{"formula": "Ca5In2Te3Cl10", "sg": "No. 166", "xc": "r²SCAN+rVV10", "calculated Eg [eV]": 0.00}
{"formula": "Pt2IrSi", "sg": "C2/m", "case": "no spin", "xc": "r²SCAN", "theoretical density [g/cc]": 17.54, "cohesive energy [eV/atom]": 6.23, "total DOS at the Fermi energy [per eV per atom]": 0.524}
{"formula": "AgGa2Te3I", "sg": "No. 8", "xc": "r²SCAN", "magnetic moment per atom [Bohr magnetons per atom]": 0.00}
{"formula": "Mn4Fe3ZnC2", "sg": "No. 47", "xc": "r²SCAN", "theoretical density [g/cc]": 6.71, "E_compound − E_competing phases [meV/atom]": 108, "cohesive energy [eV/atom]": 4.32, "total DOS at the Fermi energy [per eV per atom]": 0.50}
{"formula": "RbLuHfO4", "sg": "No. 12", "xc": "r²SCAN", "ΔEf [eV/atom]": -3.35}
{"formula": "titanium dioxide(B)", "sg": "No. 12", "xc": "GGA-PBE", "atomic volume [A^3/atom]": 12.2, "measured": "TiO2 (P42/mnm): volume = 10.40 Å³/atom (diffraction)"}
{"formula": "FrRaCrF5", "sg": "No. 47", "xc": "r²SCAN+U+rVV10", "largest local moment [μB]": 3.12, "volume magnetization μ0M [T]": 0.00, "energetic preference for ferromagnetism over the lowest-lying alternative ordering [meV per magnetic atom]": -19}
{"formula": "Li2ReO3", "sg": "C2/m", "case": "transition: Néel", "xc": "PBE linear response", "Curie-Weiss temperature from linear response [K]": -559, "magnon band width W_mag (linear-response method) [meV]": 479, "spin-wave velocity vsw from linear-response theory [km/s]": 264.6}
{"formula": "cubic GaMo4Se8", "xc": "r²SCAN", "remark": "the magnetic order is undecided", "largest local moment [μB]": 0.19, "volume magnetization μ0M [T]": 0.04, "energetic preference for ferromagnetism over the lowest-lying alternative ordering [meV per magnetic atom]": 1}
{"formula": "GdCoGa2", "sg": "No. 65", "xc": "r²SCAN", "ΔEf [eV/atom]": -0.50}
{"formula": "La5CoSi4", "sg": "P-1", "xc": "r²SCAN", "ΔEf [eV/atom]": -0.63}
{"formula": "Li2NiGa4", "sg": "No. 123", "xc": "r²SCAN", "atomic volume [A^3/atom]": 15.2}
{"formula": "BaPdSb", "sg": "No. 194", "xc": "r²SCAN", "magnetic moment per atom [Bohr magnetons per atom]": 0.00}
{"formula": "Na3Mn3BiP2", "sg": "C2/m", "xc": "r²SCAN+rVV10", "theoretical density [g/cc]": 4.46, "cohesive energy [eV/atom]": 3.15}
{"formula": "LiNiCoF6", "sg": "No. 102", "xc": "r²SCAN", "magnetic moment per atom [Bohr magnetons per atom]": 0.00}
{"formula": "CsSmMnSe3", "sg": "No. 63", "xc": "r²SCAN+rVV10", "remark": "4f moments left out", "magnetic moment per atom [Bohr magnetons per atom]": 0.00}